{"compound": "NiPdS2", "space_group": "P4_2/m", "method": "PBE", "volume per atom [Å^3/atom]": 16.2}
{"compound": "As2O3", "space_group": "P-42_1c", "method": "PBE", "volume per atom [Å^3/atom]": 23.1, "experimental value": "As2O3 (P21/c): volume = 15.41 Å³/atom (diffraction)"}
{"compound": "Y4BiO4Cl", "space_group": "C2/m", "method": "r²SCAN+rVV10", "volume per atom [Å^3/atom]": 18.9}
{"compound": "RbCu2TaTe4", "space_group": "Ama2", "method": "r²SCAN+rVV10", "volume per atom [Å^3/atom]": 30.9}
{"compound": "Fe2Cr3S6", "space_group": "R-3", "method": "PBE", "volume per atom [Å^3/atom]": 15.5}
{"compound": "Li2Sr2LaN3", "space_group": "P3m1", "method": "rev-vdW-DF2", "volume per atom [Å^3/atom]": 19.2}
{"compound": "Li2MgSiSe4", "space_group": "P-42c", "method": "r²SCAN+rVV10", "volume per atom [Å^3/atom]": 23.4}
{"compound": "LiMnTc2O6", "space_group": "R3", "method": "r²SCAN+U", "volume per atom [Å^3/atom]": 10.4}